First-principles data

According to PBEsol, PdCoIn4 (space group P4/mmm) has a mean atomic volume of 20 Å3/atom.
According to r²SCAN+SOC, silver at the magnesium position in In₅NiMg (space group P4/mmm) (substituted fraction x = 1/4) has a substitution energy E_sub of 0.5 eV.
At the PBEsol+DMFT level, a neutral Ga-on-Al antisite in CoGa4Al (space group I4/mcm) (24-atom cell) shows a max. long-lived d moment (PM state) of 0.079 μB and a maximum short-time (τ = 0) d-shell moment of 1.357 μB.
At the r²SCAN level, LaPt2B2C (space group I4/mmm) shows a unit-cell parameter a of 3.883 angstrom, a c-axis length of 10.75 angstrom, a ρ of 11.53 g/cm3, an average nearest-neighbor distance of 1.961 angstrom and a minimum interatomic distance of 1.484 angstrom. As measured, it has a = 3.868 Å.
According to r²SCAN+D3(BJ), a nanosheet of Ga₂TeSe (space group P3m1) (2-layer slab) has a calculated direct band gap of 1.358 eV. In the lab, GaTe0.5Se0.5 (alloy, monoclinic, C2/m) shows a band gap of 1.8 eV (nanostructure, photoluminescence).
At the LDA level, the (100) surface plane of Zn₂Cd₃S₅ (space group C2) (thickness t = 4.5 Å) shows a conduction band minimum below the vacuum level of 4.2 eV.
According to r²SCAN, In substituting for Hg in MgHgTe2 (space group Pmn21) (1 in 8) has a unit-cell parameter a of 4.680 angstrom, a lattice constant b of 9.182 angstrom, a c-axis length of 6.527 angstrom, a mean distance between the dopant and its 4 nearest neighbours of 2.864 angstrom and a relative change in mean atomic volume of 1.288 %.
At the sX-LDA level, tin at the arsenic position (site 2 of 2) in In₄As₃Sb (space group P-4m2) (substituted fraction x = 1/12) shows a largest single-site spin moment (m_max) of 0.330 μB.
At the r²SCAN level, neutral antisite platinum on the niobium sublattice (site 2 of 2) in a sheet of Nb₂SnPtS₈ (vs. pure elements, 36 atoms/cell) shows a formation energy E_f of 2.4 eV.
At the HSE06 level, silver at the tungsten position in α-WP₂ (with 10% silver) shows a mean density of states in a window of roughly ±0.4 eV centred on EF of 0.227 states/eV per atom.
At the r²SCAN level, Cr₄Nb₅Ta₇ (space group P-43m) shows a ΔHf of 0.2 eV per atom.
At the SevenNet-l3i5 (machine-learned potential) level, Cs₂SeO₃ (space group P-3m1) shows a mean atomic volume of 26 Å3/atom.
According to PBEsol, Ta substituting for Ti in HfZrTiNi4As4 (space group Pm) (1 in 4) has a mean density of states in a window of roughly ±0.4 eV centred on EF of 0.423 states/eV per atom.
At the HSE06 level, iodine at the tellurium position (6-fold site) in a sheet of Bi₃Te₄ (with 6.25% iodine) shows a mean density of states in a window of roughly ±0.4 eV centred on EF of 0.409 states/eV per atom.
At the PBEsol level, RhTi₇ (space group Immm) shows a mean atomic volume of 16 Å3/atom.
According to LDA, BeCs₄P₂ (space group R-3m) has a ΔHf of -0.4 eV per atom.
According to r²SCAN, the (110) surface plane of AlMg₃Sr₄ (space group P4/mmm) (thickness t = 11.4 Å) has a surface energy σ of 0.5 J/m².
According to SevenNet-l3i5 (machine-learned potential), Fe3GaSi2 (space group P6/mmm) has a stiffness matrix element C44 of 70.23 GPa and a Poisson's ratio (Hill) of 0.284.
According to HSE06, tantalum at the copper position in ZnCu₂GeTe₄ (space group I-42m) (substituted fraction x = 1/8) has a calculated ε(lowest unoccupied) − ε(highest occupied) of 0.000 eV.
According to PBEsol, the (110) surface of Fe3Pt2Ni5 (space group P4/mmm) (3.7 Å film) has an average nearest-neighbor distance of 2.414 angstrom, a slab thickness d between the centres of the outermost atoms of 2.033 angstrom and a minimum interatomic distance of 2.372 angstrom.
According to r²SCAN+D3(BJ), the (100) surface plane of GaAuMg₆ (space group I4/mmm) (thickness t = 9.8 Å) has a surface energy σ of 0.8 J/m².
At the r²SCAN level, the (100) surface plane of MoTiNb₂C₄ (space group I-4m2) (thickness t = 4.4 Å) shows a calculated band gap Eg of 0.0 eV.
According to HSE06, the (110) surface of V5Mo4 (space group I4/mmm) (12.9 Å film) has a work function of 4.8 eV.
According to HSE06, a neutral O vacancy (next to 2 Ir and 1 Ru) in RuIr3O8 (space group R-3) (24-atom cell) has a mean density of states in a window of roughly ±0.4 eV centred on EF of 0.389 states/eV per atom.